Co$_2$KO$_3$ in R$\bar{3}$m, no. 166 by r²SCAN → largest spin moment on one atom 1.310 μB
Cs2Li3FeO4 in Ibam by PBE+U → largest spin moment on one atom 4.130 μB
Sr2FeSb2O6 in I4/mmm by r²SCAN → largest spin moment on one atom 3.910 μB
Sr2TiMnO6 in Fm-3m by PBE+U (remark: not the ground state) → largest spin moment on one atom 2.768 μB
Sb$_2$Sr$_2$ZnFe$_2$O$_8$ in I4/mmm, no. 139 by PBE+D3(BJ) → largest spin moment on one atom 2.309 μB
Ta2Ni3Ga in P63/mmc by GGA-PBE → largest spin moment on one atom 0.000 μB
RuCr$_3$Zr$_2$ in P6$_3$/mmc, no. 194 by GGA-PBE → largest spin moment on one atom 0.000 μB
vanadium monotelluride (VTe) in Cmcm, no. 63 by HSE → largest spin moment on one atom 2.394 μB
ZnFe$_2$Na$_3$F$_9$ in P4/mmm, no. 123 by PBE+U → largest spin moment on one atom 3.780 μB
Fe$_3$Mn$_2$V$_4$O$_{18}$ in P$\bar{1}$, no. 2 by PBE+U → largest spin moment on one atom 4.290 μB
ZnEu$_2$Se$_3$ in I4/mmm, no. 139 by GGA-PBE → largest spin moment on one atom 6.488 μB
Ta2Co5Ga2Ge3 in Cmcm by GGA-PBE → largest spin moment on one atom 0.000 μB
alpha-VSO$_5$, FM ordering by GGA-PBEsol → largest spin moment on one atom 0.972 μB
FeBi$_2$ScO$_6$ in R3, no. 146, under biaxial strain of +2% in the (0001) plane by mBJ → largest spin moment on one atom 4.116 μB
sodium ferrite (NaFeO$_2$) in C2/m, no. 12, under biaxial strain of +0.5% in the (100) plane by LDA+U → largest spin moment on one atom 4.147 μB; vs observed: unstrained NaFeO2 (β, Pna21): ordered moment 4.2 μB (for Fe, 290 K)
Fe$_2$Mn$_3$O$_6$ in P1, no. 1 by PBE+U → largest spin moment on one atom 4.570 μB
Co$_2$BaB$_2$O$_6$ in I4/mcm, no. 140 by PBE+U → largest spin moment on one atom 2.710 μB
Bi$_2$NiFeO$_8$ in Imm2, no. 44 by PBE+U → largest spin moment on one atom 4.180 μB
NiVSbO6 in Cc by GGA-PBE (remark: not the ground state) → largest spin moment on one atom 1.492 μB
TiCrCuS$_4$ in Ima2, no. 46 by BLYP → largest spin moment on one atom 2.800 μB
MnScBO$_4$ in Pmc2$_1$, no. 26 by PBE+U → largest spin moment on one atom 4.620 μB
Mn$_2$KCsF$_8$ in P4/n, no. 85 by PBE+U → largest spin moment on one atom 3.860 μB
double perovskite OsCaBa$_2$O$_6$, under 3 GPa by GGA-PBEsol (remark: doubtful) → largest spin moment on one atom 0.640 μB
Co$_5$MgO$_6$ in P3m1, no. 156, under 8 GPa by GGA-PBE → largest spin moment on one atom 2.500 μB
VK$_2$O$_3$F in Pnma, no. 62 by r²SCAN → largest spin moment on one atom 0.000 μB
rhodochrosite (MnCO3) in R-3c, -1% uniaxial strain along [11-20] by GGA-PBEsol → largest spin moment on one atom 4.110 μB, energy relative to the unstrained cell 0.485 meV/atom, uniaxial stress, positive in tension -1.447 GPa; vs observed: unstrained MnCO3 (calcite, R-3c): ordered moment 5 μB (for Mn)
FeNb$_4$Si in P4/mcc, no. 124 by GGA-PBE → largest spin moment on one atom 0.000 μB
cobalt fluoride (CoF$_2$) in P4$_2$/mnm, no. 136 by GGA-PBEsol (remark: not the ground state) → largest spin moment on one atom 2.695 μB; vs observed: ordered moment 2.57 μB (for Co, at a low temperature)
Ni4TiSiO8 in F-43m, +0.8% uniaxial strain along [001] by GGA-PBEsol → largest spin moment on one atom 1.514 μB, energy relative to the unstrained cell 0.373 meV/atom, uniaxial stress, positive in tension 1.593 GPa
Fe3Tl3Ge2O7 in P-1 by PBE+U → largest spin moment on one atom 3.720 μB
beta-titanium tribromide by PBE+D3(BJ) → largest spin moment on one atom 0.218 μB
Mn$_3$K$_2$Cs$_2$O$_6$ in C2/m, no. 12 by PBE+U → largest spin moment on one atom 3.710 μB